compound  symmetry  method  atomic volume [Å3/atom]  measured
Cu5Pt6W  Cmmm  r2SCAN meta-GGA  14  -
Cu2V3  I4/mmm  r2SCAN meta-GGA  13  -
V3MnO8  C2  r2SCAN+U  23  -
Ti4CrSe8  R-3m  r2SCAN meta-GGA  22  -
ordered Hf0.5Ti0.5CoIrAl  P-4m2  r2SCAN meta-GGA  14  -
ZnRh3Ti2  P4/mmm  r2SCAN meta-GGA  14  -
Au2Pd3Ge  Cmmm  r2SCAN meta-GGA  16  -
MnPt5  P4/mmm  r2SCAN meta-GGA  15  -
KSbCl6  C2/c  r2SCAN+rVV10  29  -
Au2EuBaAs2  P-3m1  r2SCAN+rVV10  25  -
Zn3Pd12Cr  P4/mmm  r2SCAN meta-GGA  15  -
BiLaO2Cl2  P4mm  r2SCAN meta-GGA  19  -
Sn3AuNa2  P63/mmc  r2SCAN meta-GGA  26  -
CaNi2Sn  R-3m  r2SCAN meta-GGA  20  -
Np2I8Br  P1  r2SCAN+rVV10  41  -
LaNi2Ga9  P6/mmm  r2SCAN meta-GGA  17  -
ordered Hf2Sn0.5Ge0.5N  P-6m2  r2SCAN meta-GGA  16  -
TiCaRbCl6  C2/c  r2SCAN+U+rVV10  31  -
CoYCsSe3  Cmcm  r2SCAN+rVV10  29  -
InAgLa2Se5  Cmc21  r2SCAN+rVV10  25  -
VTl2KCl6  R-3  r2SCAN+U+rVV10  28  -
Y2RuPdAl4  Amm2  r2SCAN meta-GGA  19  -
InYb2LiGe2  Pnma  r2SCAN meta-GGA  22  volume = 22.01 Å³/atom (200 K, diffraction)
MoVAs2  Pmc21  r2SCAN meta-GGA  16  -